First-principles data

SrAlSi [P-6m2] by r²SCAN+rVV10 => ΔHf -0.48 eV per atom
Bi3CdO5I [P2_1] by r²SCAN+D4 => cell volume per atom 20.1 Å³ per atom
Rb2SrP2O7 [C2/c] by r2SCAN => density 3.68 g/cc, energy relative to competing phases -23 meV per atom, cohesive energy Ec 5.22 eV per atom
niobium monoxide (NbO) [Pm-3m] by linear response in PBEsol => EPC constant λ 0.47
AcAsS [P4mm] by r²SCAN+D4 => density 7.06 g/cc, energy relative to competing phases 24 meV per atom
CuPO2F2 [C2/m] by r²SCAN+rVV10 => net spin moment 0.00 Bohr magnetons per atom
LuMgAlC2 [P3m1] by r2SCAN => net spin moment 0.00 Bohr magnetons per atom
Ti2RhB2 [Cmmm] by r2SCAN => ΔHf -0.97 eV per atom
SrSnSeS [Pmm2] by r²SCAN+rVV10 => cell volume per atom 28.1 Å³ per atom
ZrCuSi2 [P4/nmm] by r2SCAN => cell volume per atom 15.5 Å³ per atom
KAuPo2 [P4/mbm] by r²SCAN+rVV10 => density 7.87 g/cc, energy relative to competing phases 42 meV per atom, cohesive energy Ec 2.84 eV per atom
LiPbO(OH) [Pmn21] by r2SCAN => cell volume per atom 12.3 Å³ per atom
Ca2CoRhH6 [Fm-3m] by r2SCAN => resistivity ρ at 300 K 3.9 uOhm cm
MgGa2 [Imma] by phonons alone in PBEsol, at 300 K => electron λ_mfp(300 K) 5.5 nm
breithauptite (NiSb) [P63/mmc] by r²SCAN+rVV10 => ΔHf -0.27 eV per atom; vs experiment: formation enthalpy = -66 kJ/mol (298 K, thermochemical tables)
ordered ZnSe0.5S1.5 [P2_1] by r2SCAN => static k value 18.7
CsRbAu2 [Fm-3m], carriers: holes by full matrix elements in PBEsol, on HSE06's bands => μp (full-matrix-element calculation) 200 cm²/Vs
Ba2SeCl2 [I4/mmm] by r²SCAN+rVV10 (remark: without LO-TO splitting) => highest Γ-point phonon frequency 212 cm⁻¹
BaRuP [P4/nmm] by phonons alone in r²SCAN, at 300 K => electron mean free path λ at 300 K (r2SCAN) 7.7 nm
sodium aluminate (NaAlO2) [Pna2_1] by HSE06 => calculated smallest direct gap 5.74 eV
WB2Se3S [P3m1] by r²SCAN+rVV10 => ΔHf -0.43 eV per atom
KZn(SO4)Cl [P-1] by r2SCAN => calculated band-gap energy 5.35 eV
Li3Pd4Pb [P4/mmm], wavelength: 633, thickness: 10 by r²SCAN, for the best-conducting or the mean polarisation => lowest plasmon energy (best-conducting or mean polarization) 7.82 eV
KGeSiH [P3m1], start: HSE06 by G0W0 from HSE06 => lowest direct HSE06+G0W0 bandgap 2.16 eV, minimum direct gap minus fundamental gap (G0W0 on HSE06) 0.04 eV